{"formula": "InAl2As3", "sg": "I-4m2, tetragonal", "xc": "PBEsol", "mean atomic volume [Å³/atom]": 25}
{"formula": "TiTaMo2", "sg": "P4mm, tetragonal", "xc": "AM05", "lowest q = 0 optical phonon frequency ν_opt (minus sign if imaginary) [1/cm]": 124.6}
{"formula": "AlAg3", "sg": "Pm-3m", "xc": "PBEsol", "mass per unit volume [g/cm3]": 8.981, "⟨dNN⟩ [Å]": 2.841, "unit cell dimension a [Å]": 4.017, "mean separation ⟨d⟩ between aluminum and its 12 closest neighbors [Å]": 2.841, "mean separation ⟨d⟩ between silver and its 12 closest neighbors [Å]": 2.841, "experiment": "AlAg3 (Mn type (cP20), P4332): density 8.7 g/cm³"}
{"formula": "AlBAs2", "sg": "P-4m2, tetragonal", "case": "biaxially strained by -1% in the (001) plane", "xc": "PBEsol+SOC", "direction-averaged hole mass mh (harmonic mean) [m_e]": 0.213}
{"formula": "LiHgN", "sg": "F-43m, cubic", "xc": "PBEsol", "mass per unit volume [g/cm3]": 9.214, "⟨dNN⟩ [Å]": 2.349, "unit cell dimension a [Å]": 5.426, "average distance from the Hg site to its 4 nearest neighbors [Å]": 2.349}
{"formula": "Ta3TiC4", "sg": "Pm-3m, cubic", "xc": "PBE", "mean atomic volume [Å³/atom]": 11}
{"formula": "Al3NP2", "sg": "P3m1, trigonal", "xc": "LDA", "bulk modulus [GPa]": 107}
{"formula": "rock-salt KBr", "sg": "Fm-3m, cubic", "xc": "PBEsol", "longitudinal sound velocity vl (polycrystalline) [km/s]": 3.091, "polycrystalline transverse sound velocity [km/s]": 1.711, "elastic Debye temperature θD [K]": 173.9, "experiment": "longitudinal speed of sound 3.08 km/s (at 298 K), transverse speed of sound 1.695 km/s (isotropic speed), Debye temperature 177 K (rock salt)"}
{"formula": "minrecordite CaZnC2O6", "xc": "PBE", "direction-averaged hole mass mh (harmonic mean) [m_e]": 2.344}
{"formula": "Hf2TaWN2", "sg": "P4mm, tetragonal", "xc": "PBEsol", "mean atomic volume [Å³/atom]": 14}
{"formula": "NiAs-type MgSe", "sg": "P63/mmc", "xc": "HSE06@PBE", "calculated bandgap [eV]": 3.4, "experiment": "MgSe (zinc blende, F-43m): band gap 4.05 eV (300 K)"}
{"formula": "CuAu-ordered Ga0.5Al0.5N", "sg": "P-4m2, tetragonal", "case": "biaxially strained by +0.5% in the (001) plane", "xc": "GW (G0W0@PBE)", "calculated direct band gap [eV]": 4.275}
{"formula": "TaAs2", "sg": "I4/mmm, tetragonal", "xc": "MACE-MPA-0 (machine-learned potential)", "bulk modulus [GPa]": 155}
{"formula": "AuIn2", "sg": "Fm-3m, cubic", "xc": "r2SCAN", "bulk resistivity at room temperature [uOhm cm]": 8, "experiment": "resistivity 6.3 μΩ cm (273 K)"}
{"formula": "zinc-blende AlP", "case": "uniaxial strain ∥ [001]: -1%", "xc": "PET-OMAD-S (machine-learned potential)", "direction-averaged lattice contribution to the thermal conductivity at 300 K [W/m-K]": 85.59, "in-plane (⊥ c) lattice thermal conductivity at 300 K [W/m-K]": 86.28, "c-axis lattice thermal conductivity at 300 K [W/m-K]": 84.22, "κl,avg (300 K, no isotope scattering) [W/m-K]": 85.59, "experiment": "unstrained AlP (cubic, F-43m): thermal conductivity 92 W/(m K); unstrained AlP (zincblende, F-43m): thermal conductivity 0.9 W/(cm K)"}
{"formula": "Ca2PI", "sg": "R-3m, rhombohedral", "xc": "PBEsol", "remark": "without LO-TO splitting", "highest-frequency Γ mode without LO–TO splitting [1/cm]": 255}
{"formula": "ZrTi3N4", "sg": "Cmmm", "xc": "PBE", "density of states within about 0.2 eV of the Fermi energy [states/eV per atom]": 0.424}
{"formula": "KInS2", "sg": "R-3m, rhombohedral", "xc": "r2SCAN+rVV10", "remark": "doubtful: it includes the strain energy of another functional's geometry", "E_form [eV atom⁻¹]": -1.2}
{"formula": "AlWCN", "sg": "P3m1", "xc": "PBEsol", "remark": "without LO-TO splitting", "highest-frequency Γ mode without LO–TO splitting [1/cm]": 760}
{"formula": "scheelite-type NaO4I", "xc": "PBEsol", "bulk modulus [GPa]": 31}
{"formula": "2H-CuInO2", "sg": "P6_3/mmc, hexagonal", "case": "pressure: 8 GPa", "xc": "PBEsol", "unit cell dimension a [Å]": 3.224, "unit cell dimension c [Å]": 11.50, "mass per unit volume [g/cm3]": 6.752, "⟨dNN⟩ [Å]": 1.889, "shortest Cu–neighbor distance in the first coordination shell [Å]": 1.803, "first-shell Cu bond distance (max.) [Å]": 1.803}
{"formula": "rock-salt LaP", "case": "pressure: 6 GPa", "xc": "PBEsol", "remark": "without LO-TO splitting", "highest-frequency Γ mode without LO–TO splitting [1/cm]": 197}
{"formula": "Cs2HfI6", "sg": "Fm-3m", "xc": "PBEsol", "remark": "without LO-TO splitting", "highest-frequency Γ mode without LO–TO splitting [1/cm]": 151}
{"formula": "ordered Sc0.5Al0.5N", "sg": "R-3m, rhombohedral", "case": "biaxially strained by -1.6% in the (0001) plane", "xc": "PBEsol", "remark": "without LO-TO splitting", "highest-frequency Γ mode without LO–TO splitting [1/cm]": 701}
{"formula": "rock-salt ScBi", "sg": "Fm-3m, cubic", "xc": "WC", "density of states within about 0.2 eV of the Fermi energy [states/eV per atom]": 0.198, "Fermi-surface average of vF [10⁵ m/s]": 6.386}
{"formula": "L12 ZrAl3", "sg": "Pm-3m", "xc": "r2SCAN", "conduction-electron mean free path at 300 K [nm]": 10.20}
{"formula": "InN", "case": "+3% (0001) biaxial strain, out-of-plane dimension fixed", "xc": "PBE", "energy relative to the unstrained structure [meV atom⁻¹]": 23.67, "average in-plane stress (tensile positive) [GPa]": 7.763}
{"formula": "wurtzite Si0.5Ge0.5", "case": "biaxially strained by -1.6% in the (0001) plane", "xc": "GFN1-xTB (tight binding)", "conduction-band effective mass [m_e]": 0.25}
{"formula": "fluorite-type CoSi2", "case": "uniaxial strain ∥ [001]: -2%", "xc": "r2SCAN", "mean atomic volume [Å³/atom]": 12, "experiment": "unstrained CoSi2 (Fm-3m): volume 12.87 Å³/atom (diffraction)"}
{"formula": "tetragonal YC2", "sg": "I4/mmm", "case": "+1.5% shear strain between [001] and [100]", "xc": "LDA", "density of states within about 0.2 eV of the Fermi energy [states/eV per atom]": 0.245, "Fermi-surface average of vF [10⁵ m/s]": 9.761, "energy relative to the unstrained structure [meV atom⁻¹]": -0.013, "shear stress [GPa]": 0.000}
{"formula": "ScRu", "sg": "Pm-3m, cubic", "case": "constrained to the TiRu lattice", "xc": "PBEsol", "elastic stiffness constant C44 [GPa]": 73.88, "polarization-averaged intraband plasma energy [eV]": 8.174, "direction-averaged ρλ [10⁻¹⁶ Ω m²]": 5.994, "ν_VRH": 0.345, "longitudinal sound velocity vl (polycrystalline) [km/s]": 6.477, "polycrystalline transverse sound velocity [km/s]": 3.149}
{"formula": "AlCu", "sg": "P-6m2, hexagonal", "xc": "r2SCAN", "ρ0λ within the basal plane [10⁻¹⁶ Ω m²]": 14.28, "ρ × λ parallel to the c axis [10⁻¹⁶ Ω m²]": 12.69}